K4Ti2(PO4)F9 (P21/c): theory against experiment

Volume. Calculations give 15.36 Å³/atom with r2SCAN meta-GGA. Measurements give 15.61 Å³/atom (298 K, diffraction).